According to DFT-PBE, Ga$_{4}$AsBi$_{3}$ (Amm2, #38) has a ρ of 6.571 g/cm3, an average nearest-neighbor distance of 2.650 Å, a cell length a of 4.435 Å, a unit-cell parameter b of 8.881 Å, a unit cell dimension c of 12.58 Å and an average distance from the Bi site to its 4 nearest neighbors of 2.767 Å.
According to DFT-PBE, the titanium tungsten nitride TiWN$_{2}$ (P3m1, #156) has a cell length a of 3.061 Å, a unit cell dimension c of 5.900 Å, a ρ of 9.007 g/cm3 and an average nearest-neighbor distance of 1.950 Å.
According to r²SCANh, KBiHf2O6 (I-42m) has a theoretical smallest valence-to-conduction band gap at the same k-point of 3.612 eV.
According to GW (G₀W₀@PBEsol), wurtzite LiF has a theoretical energy band gap of 12.01 eV. When LiF (Fm-3m) is measured, the band gap is 13.7 eV (single crystal, optical absorption).
According to DFT-PBE, alpha-MoSi$_{2}$ (-0.8% uniaxial strain along [110]) has a cell volume per atom of 13.5 Å³ per atom. Experimentally, unstrained MoSi2 (I4/mmm) has a volume of 13.42 Å³/atom (diffraction).
According to DFT (LDA), a 2D form of tin magnesium oxide Sn$_{3}$MgO$_{4}$ (-0.75% biaxial strain in its plane) has a theoretical energy band gap of 2.58 eV.
According to DFT (LDA), the Ag-Al compound AgAl$_{4}$ (I4/mmm, #139) has an electronic density of states near the Fermi level (within about 0.2 eV) of 0.329 states/eV per atom.
According to revPBE, the tungsten molybdenum nitride W$_{4}$MoN$_{5}$ (Cm, #8) (at 12 GPa) has a cell volume per atom of 10.1 Å³ per atom.
At the DFT-PBE level, the rubidium sodium oxide RbNa$_{3}$O$_{2}$ (P$\bar{3}$m1, #164) (on the lattice of RbAg3O2) shows an average nearest-neighbor distance of 2.381 Å and an average distance from the Na site to its 2 nearest neighbors of 2.137 Å.
According to DFT-PBE, the lithium iron fluoride LiFeF$_{4}$ (I4$_{1}$/amd, #141) (at 7.5 GPa) (remark: not the ground state; doubtful) has a conduction-band effective mass of 5.83 m_0.
According to PET-MAD-S 1.6 (machine-learned potential), Al$_{3}$N$_{2}$As (P3m1, #156) has a cell volume per atom of 13.6 Å³ per atom.
According to DFT-PBEsol, Ga$_{5}$PAs$_{4}$ (Cm, #8) has a directionally averaged hole effective mass (harmonic mean) of 0.100 m_0.